GGA-PBE predicts that Ta₃Nb₄N₇ in C2/m, No. 12 (external pressure of 3 GPa) has a DOS near E_F (about ±0.4 eV) of 0.383 states/eV per atom.
GGA-PBE predicts that SnGeSi₂O₈ in C2, No. 5 ((010)-plane biaxial strain: +2%) has an average volume per atom of 16.7 A^3/atom.
r²SCAN predicts that LuCo₃P₂ in P6/mmm, No. 191 (keeping the HfCo₃P₂ lattice) (remark: doubtful) has a spin polarization near the Fermi level of 19.21 %.
MACE-MPA-0+D3(BJ) (machine-learned potential) predicts that SnSrTi₂O₆ in P4mm, No. 99 (remark: doubtful: it relaxed to a cell whose proportions differ from the given one's by over 8%) has a ΔH_f of -2.92 eV per atom.
GGA-PBE predicts that lonsdaleite-type Sn has an average volume per atom of 37.3 A^3/atom. As measured, Sn (I41/amd) has a volume of 27.05 Å³/atom (diffraction).
r²SCAN predicts that Zr3Si2 in P4/mbm has a DOS near E_F (about ±0.2 eV) of 0.714 states/eV per atom.
LDA gives TiSnSe₄ in P2/m, No. 10 (external pressure of 4 GPa) a DOS near E_F (about ±0.2 eV) of 0.296 states/eV per atom.
PET-OMat-S (machine-learned potential) gives TiSiC₂ in P3m1, No. 156 (remark: without LO-TO splitting) a highest-frequency Γ mode without LO–TO splitting of 780 1/cm.